Simulation summary

According to DFT (r2SCAN), LaCo2As2 [I4/mmm] has an average QTAIM charge of La of 1.53 e, an average QTAIM charge of Co of 0.01 e and an average QTAIM charge of As of -0.77 e.

According to DFT (r2SCAN), KMoO2(AsO4) [Pnma] has a V/N of 13.8 Å³ per atom. Experimentally, KMoO2(AsO4) (Pnma) has a volume of 13.70 Å³/atom (293 K, diffraction).

According to DFT (r2SCAN), LaScPt2Ga2 [No. 164] has a lightness in the CIE L*a*b* color space of 70, an a* coordinate in CIELAB color space of 9, a colour coordinate b* of -1 and a chroma C* of 9.

According to r2SCAN+rVV10, NbMo2Te6 [No. 12] has an absolute local spin moment on Mo including SOC of 0.50 μB.

At the r2SCAN+rVV10 level, OsOF5 [No. 62] shows a hole effective mass along [010] of 24 m0 and an effective mass of holes in the a direction of 45 m0.

According to DFT (r2SCAN), ZrFe3Co3Ga6 [P-1] has an average QTAIM charge of Zr of 1.55 e, an average QTAIM charge of Fe of -0.01 e, an average QTAIM charge of Co of -0.29 e and an average QTAIM charge of Ga of -0.11 e.

At the DFT (r2SCAN) level, La2GeSi3 [No. 44] shows an elastic stiffness C11 of 115 GPa, an elastic stiffness C12 of 42.4 GPa, an elastic stiffness C13 of 67.3 GPa, an elastic stiffness C22 of 113 GPa, an elastic stiffness C23 of 70.8 GPa and an elastic stiffness C33 of 122 GPa.

According to DFT (r2SCAN), Y5ScZn4 [Pmmm] has an elastic stiffness C11 of 97.8 GPa, an elastic stiffness C12 of 39.9 GPa, an elastic stiffness C13 of 43.3 GPa, an elastic stiffness C22 of 97.1 GPa, an elastic stiffness C23 of 44.7 GPa and an elastic stiffness C33 of 84.9 GPa.

According to DFT (r2SCAN), GdCoGa2 [No. 65] has a magnitude of e²qQ/h at the Co site of 53.4 MHz and a frequency of the uppermost Co NQR line of 11.3 MHz.

At the DFT (r2SCAN) level, Li3Mg2AuO6 [No. 12] shows a hole effective mass at 7° from [101] of 1.4 m0, a hole effective mass at 7° from [10−1] of 2.6 m0 and a hole effective mass along [010] of 15 m0.

At the r2SCAN+rVV10 level, KOs2O8 [P-1] shows an ωp of 0.58 eV, a root mean square (RMS) electron velocity on the Fermi surface of 0.78 ×10⁵ m/s, a product of resistivity and mean free path of 124 ×10⁻¹⁶ Ω m², a lowest Drude plasma frequency of 0.47 eV, a highest plasma frequency ωp in any direction of 0.65 eV and a product of resistivity and electron mean free path along the most favourable axis of 104 ×10⁻¹⁶ Ω m².

At the DFT (r2SCAN) level, La2FeIr4Ge3 [No. 115] shows a N_5d(EF) of La in states/(eV·La atom) of 0.70, a N_4f(EF) of La in states/(eV·La atom) of 0.076, a N_3d(EF) of Fe in states/(eV·Fe atom) of 0.81, a N_5d(EF) of Ir in states/(eV·Ir atom) of 0.31, a N_4s(EF) of Ge in states/(eV·Ge atom) of 0.031 and a N_4p(EF) of Ge in states/(eV·Ge atom) of 0.33.

According to DFT (r2SCAN), BaCu10P4 [C2/m] has a N_5d(EF) of Ba in states/(eV·Ba atom) of 0.15, a N_3d(EF) of Cu in states/(eV·Cu atom) of 0.11 and a N_3p(EF) of P in states/(eV·P atom) of 0.37.

At the DFT (r2SCAN) level, Sr5Pd2Au [No. 140] shows a V/N of 31.9 Å³ per atom.

At the r2SCAN+rVV10 level, Sr8As5I [No. 82] shows a V/N of 30.8 Å³ per atom.

At the r2SCAN+rVV10 level, Rb2Tb2ZrS6 [No. 12] shows a hole effective mass along [010] of 0.55 m0, an effective mass of holes in the a direction of 0.60 m0 and an effective mass of holes along c* of 20 m0.

At the DFT (r2SCAN) level, HfRh4Zn2Al [No. 123] shows an unscreened Drude plasma frequency ħω_p of 4.05 eV, a lowest unscreened intraband plasma energy over electric-field directions of 3.98 eV, an energy of the lowest-lying plasmon of 17.54 eV, a solar absorptance of an opaque sample of 47 %, a VLT (10 nm film) of 23 % and a spectral width of the hyperbolic regime of 0.00 eV.

At the r2SCAN+rVV10 level, RbAgMgSe2 [No. 67] shows an electron density-of-states effective mass of 0.44 m0, a Nc at 300 K of 7.3e+18 per cm³, an energy offset of the second conduction band from the first of 0.40 eV, a hole effective mass mh* of 0.73 m0, a hole density-of-states effective mass of 0.97 m0 and a NV (300 K) of 2.4e+19 per cm³.

At the r2SCAN shifted to the HSE06 gap level, Cs4SrNp3O12 [No. 229] shows a direct absorption edge (α = 10 μm⁻¹) of 3.91 eV, an optical absorption coefficient for vertical transitions at a wavelength of 589 nm of 0.00 per μm and a limiting efficiency of a 0.5-micrometre-thick solar cell based on the direct absorption spectrum of 0.6 %.

At the r2SCAN+rVV10 level, BaTi4Te8 [No. 166] shows a computed band gap with SOC of 0.00 eV.

According to DFT (r2SCAN), BaCo6As4 [I4/mmm] has a resistivity–mean free path product along the worst axis of 38.3 ×10⁻¹⁶ Ω m².

At the DFT (r2SCAN) level, LiMg4Fe2H13 [No. 194] shows a nearest-neighbour Fe–H distance of 1.55 Å, a nearest-neighbour Mg–H distance of 1.83 Å and a nearest-neighbour Li–H distance of 2.09 Å.

At the hybrid DFT (HSE06) level, Ca(NH3)2(BH4)2 [No. 60] shows a computed minimum direct band gap of 7.17 eV and a computed band gap with SOC of 7.17 eV.

According to DFT (r2SCAN), Y3CuAl5 [P-62m] (remark: metallic, and in good metals electrons carry most of the heat) has a κel at 300 K from the Wiedemann–Franz relation of 19 W/m·K, a Pugh's ratio B/G of 1.42, a speed of sound (longitudinal) of 6.16 km/s, a transverse sound velocity of 3.71 km/s, a Debye velocity of 4.10 km/s, a ΘD of 448 K and a κ_min of 1.0 W/m·K.

At the r2SCAN+U+rVV10 shifted to the HSE06 gap level, CsNiBr3 [P63/mmc] shows a direct absorption edge (α = 1 μm⁻¹) of 3.79 eV, a computed absorption threshold measured from the band-gap energy of 0.11 eV, a direct absorption edge (α = 10 μm⁻¹) of 4.08 eV, an optical absorption coefficient for vertical transitions at a wavelength of 589 nm of 0.00 per μm and a limiting efficiency of a 0.5-micrometre-thick solar cell based on the direct absorption spectrum of 0.3 %.

At the r2SCAN+U+rVV10 level, Ni(PF6)2 [No. 2] shows a saturation magnetization of 0.14 T.

According to DFT (r2SCAN), RbCuNpS3 [No. 63] has a Pugh's ratio B/G of 1.60, a speed of sound (longitudinal) of 3.52 km/s, a transverse sound velocity of 2.06 km/s, a Debye velocity of 2.28 km/s, a ΘD of 232 K and a κ_min of 0.50 W/m·K.

According to hybrid DFT (HSE06), Ca10VO4(PO4)5F2 [No. 6] has a computed minimum direct band gap of 5.65 eV and a computed band gap with SOC of 5.63 eV.

According to r2SCAN+U, TlCuHg2F8 [P-1] has a N(EF) with SOC of 0.05 per eV per atom.

At the DFT (r2SCAN) level, MgCd4O5 [No. 82] shows a 4d-projected electron count per Cd site in the occupied bands of 9.9, a centre of gravity of the occupied Cd 4d states with respect to the top of the valence band of -6.37 eV, a 2p-projected electron count per O site in the occupied bands of 5.4 and a centre of gravity of the occupied O 2p states with respect to the top of the valence band of -1.75 eV.

At the hybrid DFT (HSE06) level, NaCoRuCl6 [No. 5] shows a computed minimum direct band gap of 2.05 eV.

According to DFT (r2SCAN), Y3Zn4In2 [No. 12] has a d ln μ/d ln V of the magnetic moment μ of -9.62 and a bulk modulus of 69.3 GPa.